Calculated properties

We ran GGA-PBEsol on Ba2IrNiO6 (space group Fm-3m) (+2% biaxial strain in the (001) plane) and found that its mean atomic volume is 12.9 Å³/atom.

When monoclinic TaSc2C2 (space group C2/c) is calculated with HSE, the mean atomic volume is 14.5 Å³/atom.

We ran GGA-PBEsol on ScPd2 (space group Fddd) and found that its mean atomic volume is 16.2 Å³/atom.

We ran PET-OMAD-S (machine-learned potential) on tetragonal ordered Hg0.8Cd0.2S (space group I-4m2) and found that its mean atomic volume is 25.2 Å³/atom.

We ran MS0 on trigonal AlInBAs3 (space group P3m1) and found that its mean atomic volume is 21.6 Å³/atom.

When orthorhombic PbY (space group Cmcm) is calculated with r²SCAN, the mean atomic volume is 29.0 Å³/atom.

In the lab, RbIO3 (Pm-3m) shows a volume of 18.47 Å³/atom (diffraction). When orthorhombic RbIO3 (space group Pmn21) is calculated with MACE-MPA-0 (machine-learned potential), the mean atomic volume is 20.0 Å³/atom.

We ran HSE on rhombohedral TlAgNa2Br6 (space group R3) and found that its mean atomic volume is 30.1 Å³/atom.

When α-O is calculated with PBEsol+D3(BJ), the mean atomic volume is 18.2 Å³/atom.

We ran PET-OMAD-S (machine-learned potential) on tetragonal Ga3PtSr (space group I4mm) and found that its mean atomic volume is 20.1 Å³/atom.

As measured, CsICl2 (R-3m) has a volume of 35.27 Å³/atom (diffraction). We ran r²SCAN on rhombohedral CsICl2 (space group R-3m) and found that its mean atomic volume is 36.3 Å³/atom.

In experiments on Al2Cu (I4/mcm), the volume is 14.96 Å³/atom (diffraction). When orthorhombic Al2Cu (space group Cmmm) is calculated with HSE, the mean atomic volume is 14.7 Å³/atom.

We ran GGA-PBEsol on monoclinic Y3GeSe2 (space group C2/m) and found that its mean atomic volume is 23.7 Å³/atom.

Experimentally, unstrained SnO2 (P42/mnm) has a volume of 11.92 Å³/atom (diffraction). When rutile SnO2 (space group P42/mnm) (+1.2% uniaxial strain along [001]) is calculated with GGA-PBEsol, the mean atomic volume is 12.3 Å³/atom.

We ran r²SCAN on rhombohedral AuCa2As (space group R3m) and found that its mean atomic volume is 28.2 Å³/atom.

When orthorhombic AgRbH2Br4 (space group I222) is calculated with PBEsol+D3, the mean atomic volume is 25.7 Å³/atom.

We ran WC on cubic InRhTiMg (space group F-43m) and found that its mean atomic volume is 16.4 Å³/atom.

When cubic PtCuIr2 (space group Fm-3m) is calculated with r²SCAN, the mean atomic volume is 14.1 Å³/atom.

We ran r2SCAN+rVV10 on rhombohedral PtBa2 (space group R-3m) and found that its mean atomic volume is 44.4 Å³/atom.

When rhombohedral AlTiO3 (space group R-3) is calculated with MACE-MPA-0 (machine-learned potential), the mean atomic volume is 9.7 Å³/atom.

When orthorhombic AlNi2 (space group Cmc21) (at a pressure of 5 GPa) is calculated with DFT-LDA, the mean atomic volume is 10.9 Å³/atom.

When tetragonal AlGaCu (space group P4/nmm) is calculated with rVV10, the mean atomic volume is 16.7 Å³/atom.

We ran GGA-PBEsol on cubic InNi4Ge3 (space group Im-3m) and found that its mean atomic volume is 13.2 Å³/atom.

We ran r²SCAN on hexagonal RuScGe (space group P-62m) and found that its mean atomic volume is 16.1 Å³/atom.

Experiment gives KO (Cmce) a volume of 19.10 Å³/atom (diffraction). We ran GGA-PBEsol on hexagonal KO (space group P-62m) and found that its mean atomic volume is 17.7 Å³/atom.

When cubic Pd2HfMg (space group Fm-3m) is calculated with GGA-PBEsol, the mean atomic volume is 16.6 Å³/atom.

We ran WC on tetragonal ordered In2As0.5P0.5Bi (space group I-4) and found that its mean atomic volume is 32.4 Å³/atom.

We ran HSE12+SOC on orthorhombic V3WN4 (space group Cmm2) and found that its mean atomic volume is 8.7 Å³/atom.

We ran PET-OMat-S (machine-learned potential) on ZrNbSn (space group I4/mmm) and found that its mean atomic volume is 21.5 Å³/atom.

We ran optB88-vdW on AgGeSiP3 (space group Cm) and found that its mean atomic volume is 21.0 Å³/atom.

When La2Ag3Ga (space group Cm) is calculated with vdW-DF2 (remark: doubtful), the mean atomic volume is 27.2 Å³/atom.

Experimentally, unstrained As (R-3m) has a volume of 21.33 Å³/atom (78 K, diffraction). When gray As (space group R-3m) (uniaxially strained by -3% along [11-20]) is calculated with r2SCAN+rVV10, the mean atomic volume is 21.9 Å³/atom.